Computed values

Formula  Space group  Case  experiment  Method  Remark  Result
CdS  -  slab model of the (110) surface, about 15 Å thick  -  DFT (PBE)  -  E<sub>vac</sub> − E<sub>CBM</sub> 4.56 eV
cubic YAu<sub>4</sub>In  F-43m  -  -  PET-OMat-S (machine-learned potential)  -  ΔH<sub>f</sub> -0.47 eV/atom
orthorhombic WVO<sub>4</sub>(010) surface  Cmmm  3.4 Å film  -  DFT (PBE)  -  surface energy per unit area 0.79 J/m²
NbW2SnS8  P-6m2  Te substituting for S (site 2 of 4), 1 in 24  -  r2SCAN+rVV10  -  energy of substitution 1.34 eV
zinc-blende GaBi(110) surface  -  11.2 Å film  -  DFT (PBEsol)  -  mean nearest-neighbour (NN) spacing 2.728 Å; film thickness t from the outermost nuclear positions 9.470 Å; shortest nearest-neighbor distance 2.708 Å
W  -  slab model of the (110) surface, about 9 Å thick  -  r2SCAN meta-GGA  -  WF 4.88 eV
monoclinic Pt<sub>5</sub>S<sub>2</sub>Se<sub>8</sub>  C2/m  2D form, 2 layers  -  PBE+D3(BJ)  -  valence band maximum below the vacuum level 4.90 eV
monoclinic Al<sub>2</sub>GeSiO<sub>7</sub>  Cm  F<sub>O</sub> defect (site 5 of 5), 3.57% F  -  r2SCAN meta-GGA  doubtful: differences from other cells or methods may come from unequal k-meshes, smearings or other settings  maximum local spin moment 0.177 Bohr magnetons
InBr  Cmcm  sheet, 2 layers  -  DFT-LDA  -  valence band maximum below the vacuum level 4.73 eV
rhombohedral Bi<sub>3</sub>Se<sub>4</sub>  R-3m  2D form, 2 layers  -  DFT (PBE)  -  electronic density of states near the Fermi level (within about 0.2 eV) 0.364 states/eV per atom
YTeF  P4/nmm  (100) surface, 8.1 Å film  -  PBE0@PBE  -  calculated bandgap energy 2.85 eV
monoclinic Hf<sub>5</sub>Nb<sub>3</sub>N<sub>8</sub>  P2/m  neutral Nb<sub>Hf</sub> defect (site 2 of 3), 32-atom cell  -  revPBE  -  electronic density of states near the Fermi level (within about 0.4 eV) 0.288 states/eV per atom
cubic MgO(110) surface  Fm-3m  6.0 Å film  MgO (rocksalt, Fm-3m): electron affinity 0.85 eV (300 K)  DFT (PBE)  -  E<sub>vac</sub> − E<sub>CBM</sub> 2.77 eV
NbSe2  P63/mmc  sheet, 2 layers  NbSe2 (P63/mmc): work function 5.9 eV  DFT-LDA  -  WF 5.82 eV
antiperovskite Na<sub>3</sub>OCl  -  S<sub>Cl</sub> defect, 1 in 8  -  r2SCAN meta-GGA  -  total spin magnetic moment of the cell 0.998 Bohr magnetons; maximum local spin moment 0.121 Bohr magnetons
tetragonal MoAs<sub>2</sub>(100) surface  I4/mmm  8.4 Å film  -  DFT-LDA  -  electronic density of states near the Fermi level (within about 0.2 eV) 0.802 states/eV per atom
trigonal InGaAlP<sub>3</sub>  P3m1  -  -  PET-OMat-S (machine-learned potential)  -  V/N 22.6 A^3/atom
KNbS2  P63/mmc  (11-20) surface, 3.4 Å film  -  DFT (PBEsol)  -  surface energy per unit area 0.82 J/m²
HfZrTiN3  P3m1  -  -  SevenNet-0 (machine-learned potential)  -  V/N 11.2 A^3/atom
TaS<sub>2</sub>  -  neutral V<sub>Ta</sub> defect in a sheet, 36-atom cell  -  DFT (PBEsol)  -  electronic density of states near the Fermi level (within about 0.4 eV) 0.367 states/eV per atom
tetragonal Sr<sub>2</sub>Cu<sub>3</sub>O<sub>4</sub>Br<sub>2</sub>  I4/mmm  -  a = 5.489, c = 13.306 Å (diffraction)  DFT (PBEsol)  -  lattice constant a 5.446 Å; c lattice constant 13.29 Å
trigonal MoSeTe  P3m1  -  -  rev-vdW-DF2  -  lattice constant a 3.417 Å; c lattice constant 27.05 Å
monoclinic RbH<sub>2</sub>ZnOI<sub>3</sub>  Cc  -  -  DFT (PBEsol)  -  electron effective mass m* 0.31 m_e
ZrCd2  I4/mmm  (110) surface, 6.6 Å film  -  DFT (PBEsol)  -  WF 3.98 eV